Simulation summary

| compound | space group | case | functional | remark | result | measured |
|---|---|---|---|---|---|---|
| PbCs2Cl2Br2 (100) surface | I4/mmm, #139 | slab thickness = 14.0 Å | hybrid DFT (HSE06) | - | calculated smallest direct gap 3.583 eV | - |
| CrIr2 | Cmcm | (001) surface, 4.2 Å film | PET-OMat-S (machine-learned potential) | - | surface energy 2.45 J/m2 | - |
| HgCd2SSe2 | P3m1, #156 | - | PET-OMat-S (machine-learned potential) | - | lowest optical phonon at the zone centre (negative if imaginary) 25.47 cm⁻¹ | - |
| Mg3CdSeTe3 | Amm2 | - | DFT (r2SCAN) | - | density 4.168 g/cm³; mean distance to the nearest neighbour 2.696 Å; lattice constant a 4.512 Å; lattice constant b 9.005 Å; lattice constant c 12.69 Å; mean distance from Cd to its 4 nearest neighbours 2.784 Å | - |
| PbBa2B6O12 | R-3, #148 | neutral oxygen vacancy (next to 2 B), supercell size: 42 atoms, reference: pure elements | DFT-PBEsol | - | formation energy 5.53 eV | - |
| Pd2SrP4 (100) surface | I4/mmm, #139 | slab thickness = 13.8 Å | HISS | doubtful | calculated smallest direct gap 0.649 eV | - |
| wollastonite-type calcium metagermanate | - | - | GAM | doubtful: it includes the strain energy of another functional's geometry | formation energy -2.15 eV/atom | formation enthalpy -1280 kJ/mol (298 K, thermochemical tables) |
| CuMoTi | P4/nmm, #129 | neutral titanium-on-copper antisite defect, supercell size: 24 atoms, reference: pure elements | hybrid DFT (HSE06) | doubtful: it includes the strain energy of another functional's geometry | formation energy 1.78 eV | - |